We ran DFT-PBEsol on ordered In0.5Sc0.5N in P3m1 (constrained to the InAlN2 lattice) and found that its static dielectric constant is 10.9.
When ordered AlAs0.2Sb0.8 in R3m is calculated with WC, the formation energy is -0.19 eV per atom.
Experiment gives Sc2O3 (Ia-3) a volume of 11.80 Å³/atom (diffraction). When scandium sesquioxide (Sc2O3) in P42/mcm is calculated with DFT (LDA), the volume is 12.5 Å³ per atom.
We ran SCAN on ReTe2 in Pa-3 (remark: doubtful) and found that its density of states within about 0.4 eV of the Fermi level is 0.971 states/eV per atom.
We ran DFT-PBE on ordered CdSe0.5Te0.5 in P3m1 and found that its bulk modulus is 39 GPa.
When wurtzite boron monophosphide in P63mc ((0001) plane strained biaxially by +1%, remaining dimensions unchanged) is calculated with RPBE, the hole mass (harmonic mean over directions) is 0.359 m_e.
We ran optB88-vdW on ordered NiZnSb0.5As0.5 in P4mm (-1% [001] uniaxial strain) and found that its volume is 15.3 Å³ per atom.
When PtInPb in Imma is calculated with PET-OMat-S (machine-learned potential), the formation energy is -0.22 eV per atom.
We ran DFT-PBE on Zn5MgSe6 in Pmm2 (remark: doubtful: the cell isn't fully relaxed) and found that its calculated band gap is 1.23 eV.
We ran DFT-PBEsol on ordered Hf0.5Zr0.5C in P4/mmm (-1.2% [001] uniaxial strain) and found that its density of states within about 0.2 eV of the Fermi level is 0.143 states/eV per atom, its energy relative to the unstrained cell is 2.877 meV/atom and its uniaxial stress, positive in tension is -6.107 GPa.
When GeSi2N4 in P21/m (+2% [010] uniaxial strain) is calculated with PET-OMat-S (machine-learned potential), the energy relative to the unstrained cell is 6.066 meV/atom and the uniaxial stress, positive in tension is 8.350 GPa.
When InYN2 in P3m1 is calculated with DFT-PBEsol, the volume is 16.8 Å³ per atom.
When Sr3PdMnO6 in R-3c is calculated with PBE+U, the formation energy is -2.43 eV per atom.
We ran DFT (LDA) on ordered W0.25Mo0.75Ru3 in Pmm2 and found that its density of states within about 0.4 eV of the Fermi level is 0.953 states/eV per atom.
When CoF2 in P42/mnm (+6.75% shear strain between [100] and [001]) is calculated with DFT-PBEsol (remark: doubtful: the gap is so narrow that the bands may be crossed or inverted), the calculated band gap is 0.04 eV.
We ran DFT-PBE on In2GaAlSe6 in R3 and found that its shear modulus (Hill average) is 19.53 GPa, its Young's modulus (Hill average) is 52.95 GPa, its elastic constant C11 is 98.91 GPa, its elastic constant C12 is 55.07 GPa, its elastic constant C13 is 36.48 GPa and its elastic constant C33 is 97.85 GPa.
When Mg3BeO4 in P3m1 is calculated with HSE06@PBE, the calculated smallest direct gap is 5.691 eV.
We ran CHGNet 0.3.0 (machine-learned potential) on Pb2MgTeO6 in Fm-3m ((001) plane strained biaxially by +1%) and found that its energy relative to the unstrained cell is 1.270 meV/atom and its mean in-plane stress, positive in tension is 1.549 GPa.
When ordered SnS0.2Te0.8 in I4/mmm ((001) plane strained biaxially by +0.5%) is calculated with DFT-PBE, the lattice constant a is 4.495 Å, the lattice constant c is 31.44 Å, the density is 5.939 g/cm³, the mean distance to the nearest neighbour is 3.066 Å, the shortest distance from Te to its first shell of neighbours is 3.122 Å and the longest distance from Te to its first shell of neighbours is 3.334 Å.
When H4NF phase I ((0001) plane strained biaxially by +0.5%) is calculated with DFT (LDA), the electron effective mass is 0.62 electron masses.
When ReMoW2S8 in P3m1 ((11-20) plane strained biaxially by +1.6%, remaining dimensions unchanged) is calculated with PBE+D3(BJ), the calculated band gap is 0.00 eV.
As measured, Te (P3121) has a C44 of 32.7 GPa (single crystal) and a Poisson's ratio of 0.33 (hexagonal). When trigonal Te in P3121 is calculated with PBE+D3(BJ) (remark: doubtful), the elastic constant C44 is 47.50 GPa and the Poisson's ratio (Hill average) is 0.232.
We ran DFT (r2SCAN) on ordered Hf0.5Zr0.5SnS4 in C2/m (+0.5% [010] uniaxial strain) and found that its longest distance from Zr to its first shell of neighbours is 2.618 Å and its mean transverse strain is -0.117 %.
When ordered AlTa0.5Nb0.5O4 in Imm2 (constrained to the Cr2TaNbO8 lattice) is calculated with DFT-PBE, the calculated band gap is 2.28 eV.
We ran rSCAN on NiPtSi in F-43m (at 5 GPa) and found that its density of states within about 0.2 eV of the Fermi level is 0.551 states/eV per atom and its mean Fermi velocity is 7.349 10⁵ m/s.
When GdNa3Br6 in R3 is calculated with HSEsol, the calculated band gap is 5.41 eV.
When Li2GeWO6 in R-3 is calculated with GW (G₀W₀@PBEsol), the calculated band gap is 4.08 eV.
We ran DFT-PBEsol on ordered Mg0.5Cd0.5ZnSiO4 in C2 ((010) plane strained biaxially by -1.5%, remaining dimensions unchanged) and found that its calculated band gap is 2.68 eV.
We ran MACE-MPA-0 (machine-learned potential) on B5AlN5P in P3m1 and found that its bulk modulus is 277 GPa.
When Al2LaYO6 in P-3m1 is calculated with DFT-PBE, the electron effective mass is 0.40 electron masses.
We ran DFT (LDA) on WMo in R-3m and found that its volume is 15.7 Å³ per atom.
We ran DFT-PBEsol on FeMnY2O6 in P-6m2 (remark: not the ground state) and found that its volume is 12.2 Å³ per atom.